We ran LAK on cubic Ba₂InReO₆ [Fm3̄m] and found that its total magnetic moment per atom is 0.20 μB/atom.
When tetragonal La₂ScTiO₆ [P4/mmm] is calculated with RPBE (remark: doubtful), the total magnetic moment per atom is 0.06 μB/atom.
When Sr2TiRuO6 [I4/m] (-1.5% uniaxial strain along [001]) is calculated with PBEsol, the total magnetic moment per atom is 0.19 μB/atom.
When HfWTi2O8 [Pmmm] is calculated with SCAN, the total magnetic moment per atom is 0.13 μB/atom.
When Sr2MnCoO6 [P4/mmm] (-3% uniaxial strain along [110]) is calculated with LDA, the total magnetic moment per atom is 0.47 μB/atom.
We ran HSEsol on MnTe [Fm-3m] (remark: not the ground state) and found that its total magnetic moment per atom is 2.46 μB/atom.
We ran LDA on perovskite rubidium trifluoromanganate [Pm3̄m] (+2.4% biaxial strain in the (001) plane) and found that its total magnetic moment per atom is 0.00 μB/atom.
When orthorhombic Ca₂Mn₂O₅ [Pbam] is calculated with r²SCAN (remark: not the ground state), the total magnetic moment per atom is 0.89 μB/atom.
We ran PBE+U on tetragonal CoMnSbO₆ [P4₂nm] and found that its total magnetic moment per atom is 0.78 μB/atom.
We ran PBE on B2 RhFe and found that its total magnetic moment per atom is 2.11 μB/atom. When it is measured, the saturation moment per atom is 1.85 μB (CsCl-type, polycrystal, 52.0 at.% Rh; high-temperature ferromagnetic phase, extrapolated to 0 K, magnetization).
We ran r²SCAN on L12 Pd₃Fe [Pm3̄m] (+2.4% biaxial strain in the (001) plane) and found that its total magnetic moment per atom is 1.10 μB/atom. Experiment gives unstrained Pd3Fe (Pm-3m) a saturation moment per atom of 1.09 μB (experimental moment per formula unit).
We ran HSEsol on trigonal LiCrAsI [P3m1] and found that its total magnetic moment per atom is 0.75 μB/atom.
We ran LAK on tetragonal SrCaRu₂O₆ [I4̄2m] and found that its total magnetic moment per atom is 0.40 μB/atom.
When Sr3CdIrO6 [R-3c] (+1.6% biaxial strain in the (0001) plane) is calculated with HSEsol, the total magnetic moment per atom is 0.09 μB/atom.
We ran PBE on hexagonal CoPtCu₆ [P6̄m2] (+0.75% biaxial strain in the (0001) plane) and found that its total magnetic moment per atom is 0.19 μB/atom.
We ran HSE06 on a 2D sheet of VCrBr₆ and found that its total magnetic moment per atom is 0.62 μB/atom.